First-principles data

r2SCAN+U predicts that MgNi₄O₅(O₂)₂ (space group P2/c, no. 13) has a largest atomic moment of 1.60 μB, a magnetisation of 0.53 T and a lead of parallel spins over the best other order of 15 meV per magnetic atom.

r2SCAN meta-GGA gives Li₅Fe₃Ti₂O₁₀ (space group P1, no. 1) a largest atomic moment of 3.61 μB, a magnetisation of 0.00 T and a lead of parallel spins over the best other order of -26 meV per magnetic atom.

HSE06 hybrid DFT predicts that delafossite CuFeO2 (space group R-3m) has a largest atomic moment of 4.06 μB and a magnetisation of 1.27 T. Measurements on it find an ordered moment of 4.4 μB (for Fe, by neutron diffraction) and a saturation moment per atom of 1.25 μB (delafossite, rhombohedral, powder, in a saturating field, 8 K, pulsed-field magnetization).

r2SCAN meta-GGA predicts that Ti4Cu2O (space group Fd-3m) (remark: the magnetic order is undecided) has a largest atomic moment of 0.38 μB, a magnetisation of 0.28 T, a size of the spin polarisation at Fermi level of 23 % and a lead of parallel spins over the best other order of 3 meV per magnetic atom.

r2SCAN meta-GGA gives B20 MnSi a largest atomic moment of 2.19 μB, a magnetisation of 1.00 T, a size of the spin polarisation at Fermi level of 67 % and a lead of parallel spins over the best other order of 59 meV per magnetic atom. As measured, it has an ordered moment of 0.4 μB (cubic B20, for Mn, 0 K) and a saturation magnetisation of 0.188 T (field-induced saturation, low temperature).

r2SCAN meta-GGA predicts that NaSr₃RuO₆ (space group R-3c, no. 167) has a largest atomic moment of 1.58 μB, a magnetisation of 0.00 T and a lead of parallel spins over the best other order of -21 meV per magnetic atom.

r2SCAN+U gives CuMn₂(PO₄)₂ (space group P-1, no. 2) a largest atomic moment of 4.19 μB, a magnetisation of 0.68 T and a lead of parallel spins over the best other order of -28 meV per magnetic atom.

r2SCAN meta-GGA gives Ba₂MnTe₃ (space group Pnma, no. 62) a largest atomic moment of 4.32 μB, a magnetisation of 0.00 T and a lead of parallel spins over the best other order of -31 meV per magnetic atom.